Computed values

PET-OMAD-S (machine-learned potential) gives 8H-ZnS (space group P63mc) (+3% uniaxial strain along [0001]) a cell volume per atom of 19.5 Å³/atom. Experimentally, unstrained ZnS (8-layer polytype, P63mc) has a volume of 19.71 Å³/atom (diffraction). SevenNet-0 (machine-learned potential) gives AlIn6As7 (space group #119) (uniaxial strain ∥ [110]: -3%) a cell volume per atom of 28.4 Å³/atom.